According to DFT (r2SCAN), ordered Cs0.5Rb0.5VN2 (space group #216) has a longitudinal speed of sound in a polycrystal of 6.334 km/s, a transverse speed of sound in a polycrystal of 3.213 km/s and an elastic Debye temperature of 410.7 K.

At the DFT (r2SCAN) level, the (010) surface of Cu2SiTe3 (space group Fdd2) (18.7 Å film) (remark: doubtful: it includes the strain energy of another functional's geometry) shows a surface energy of 0.40 J/m².

According to DFT (r2SCAN), NaFeGe2O6 pyroxene (remark: not the ground state) has a net magnetic moment of 0.50 μB per atom.

According to hybrid DFT (HSE06), an Au_Si center in chalcopyrite MgSiAs2 (6.25% Au-doped) has a computed widest gap near the Fermi level of 0.785 eV, a computed gap between filled and empty levels of 0.000 eV and a largest spin moment on one atom of 0.092 μB. Experimentally, undoped MgSiAs2 (I-42d) has an optical gap of 1.83 eV (at an unstated temperature).